Formula  Symmetry  Case  experimental value  Method  Remark  Result
trigonal GeSn2SSe2  P3m1  -  -  LDA  -  formation energy -0.4 eV per atom
wurtzite indium mononitride  -  -  C12 = 104 GPa (298 K); InN (P63mc): C11 = 225 GPa (film, grazing-incidence inelastic x-ray scattering), C13 = 108 GPa (film, grazing-incidence inelastic x-ray scattering), C33 = 265 GPa (film, grazing-incidence inelastic x-ray scattering)  PBE  -  shear modulus (Hill average) 53.54 GPa; Young's modulus (Hill average) 140.4 GPa; elastic constant C11 202.7 GPa; elastic constant C12 95.57 GPa; elastic constant C13 77.52 GPa; elastic constant C33 210.9 GPa
rhombohedral magnesium silicon nitride (MgSiN2)  R3m  on the lattice of MgGeN2  -  LDA  -  elastic constant C33 253.2 GPa; elastic constant C44 63.57 GPa
cubic ZnMg3O4  Pm-3m  -  -  PBEsol  -  density 4.439 g/cm³; mean distance to the nearest neighbour 2.115 Å; lattice constant a 4.230 Å; shortest distance from Zn to another atom 2.115 Å
orthorhombic NbTaAsP  Imm2  +4.5% shear strain between [001] and [010]  -  WC  doubtful  density of states within about 0.2 eV of the Fermi level 0.128 states/eV per atom
hexagonal Co4ScSi  P-6m2  -  -  PBEsol  -  density of states within about 0.2 eV of the Fermi level 1.204 states/eV per atom; spin polarisation near the Fermi level -59.56 %; largest spin moment on one atom 1.355 μB
rhombohedral Ga2In2P3As  R3m  -1.5% uniaxial strain along [0001]  -  r2SCAN  -  mean transverse strain 0.336 %
CoAl3  P4/mmm  -  -  WC  -  density of states within about 0.2 eV of the Fermi level 0.379 states/eV per atom; mean Fermi velocity 4.929 10⁵ m/s
triclinic TiSi2GeO8  P-1  on the lattice of SnSi2GeO8  -  mBJ  doubtful  electron effective mass 3.17 electron masses
titanium(IV) oxide-II  Pbcn  -1.5% biaxial strain in the (010) plane  -  PBE  -  longest distance from O to its first shell of neighbours 2.130 Å; strain normal to the (010) plane 1.585 %
rhombohedral HAsTe3  R-3  -  -  PBE+D3  -  density of states within about 0.2 eV of the Fermi level 0.471 states/eV per atom
monoclinic Cd4AsPCl2  Pm  Pm order with 62% unlike pairs  -  PBEsol  -  energy relative to the Pm order with 46% unlike pairs -90.58 meV/atom